DFT results

PET-OMat-S (machine-learned potential) predicts that NaLi2AcBi2 in P-3m1 has a cell volume per atom of 27.7 Å³ per atom.
PET-OMAD-S (machine-learned potential) predicts that SnGe4Si in P3m1, trigonal has a cell volume per atom of 24.1 Å³ per atom.
PBEsol predicts that Pb2SSe in P3m1 has a cell volume per atom of 33.1 Å³ per atom.
PET-OMAD-S (machine-learned potential) gives Hg4LaZn in Pmma, orthorhombic a cell volume per atom of 22.8 Å³ per atom.
MACE-MPA-0 (machine-learned potential) predicts that Hf3PtS4Te4 in R3m has a cell volume per atom of 26.9 Å³ per atom.
HSE03 predicts that TlFeSe2 in C2/m, monoclinic (-3% uniaxial strain along [010]) (remark: not the ground state; doubtful) has a cell volume per atom of 25.4 Å³ per atom. Measurements on unstrained TlFeSe2 (C2/m) find a volume of 25.75 Å³/atom (diffraction).
PBEsol predicts that SmCoSi in P4/nmm, tetragonal has a cell volume per atom of 17.7 Å³ per atom.
r²SCAN gives KU2Te6 in Immm, orthorhombic a cell volume per atom of 35.0 Å³ per atom.
r²SCAN predicts that PtPdSi in Amm2, orthorhombic has a cell volume per atom of 14.3 Å³ per atom.
r²SCAN+D3(BJ) predicts that In4Sb2Se9 in Cm, monoclinic has a cell volume per atom of 26.1 Å³ per atom.
vdW-DF2 predicts that Pb3CdSSe3 in P4mm, tetragonal (-1% biaxial strain in the (001) plane) has a cell volume per atom of 30.1 Å³ per atom.
PET-MAD-S 1.6 (machine-learned potential) predicts that Zn2SiO4 in I-42d (-1% uniaxial strain along [001]) has a cell volume per atom of 11.3 Å³ per atom. Experimentally, unstrained Zn2SiO4 (R-3) has a volume of 12.52 Å³/atom (diffraction).
r²SCAN+D3(BJ) gives TaMn2S6 in C2/m, monoclinic (spins ferromagnetic) a cell volume per atom of 18.5 Å³ per atom.
SCAN gives CaV2O4 in Fd-3m, cubic a cell volume per atom of 11.9 Å³ per atom. Experimentally, CaV2O4 (Pnma) has a volume of 10.54 Å³/atom (diffraction).
PBEsol predicts that Cs2RbIrO6 in Fm-3m, cubic has a cell volume per atom of 18.9 Å³ per atom.
PBEsol gives MoAsP in Pca2_1, orthorhombic (-1% biaxial strain in the (001) plane) a cell volume per atom of 15.3 Å³ per atom.
HISS gives UPd4Al in F-43m a cell volume per atom of 17.4 Å³ per atom.
SevenNet-l3i5 (machine-learned potential) predicts that MnFe5Al4 in P4/mmm, tetragonal has a cell volume per atom of 11.8 Å³ per atom.
PET-OMAD-S (machine-learned potential) predicts that SrPdBr6 in R-3, rhombohedral has a cell volume per atom of 29.3 Å³ per atom.
MACE-MPA-0 (machine-learned potential) predicts that LaNi4Pb in Cmmm, orthorhombic has a cell volume per atom of 16.8 Å³ per atom.
GFN1-xTB (tight binding) gives Nb6V in C2/m, monoclinic a cell volume per atom of 17.2 Å³ per atom.
GFN1-xTB (tight binding) predicts that GeSn8C in R3m, rhombohedral has a cell volume per atom of 28.1 Å³ per atom.
LDA gives CsKInBi in R3m a cell volume per atom of 39.2 Å³ per atom.
PET-OMAD-S+D3(BJ) (machine-learned potential) gives Rb4Te3Se in Pm, monoclinic (-1.5% biaxial strain in the (001) plane) a cell volume per atom of 32.6 Å³ per atom.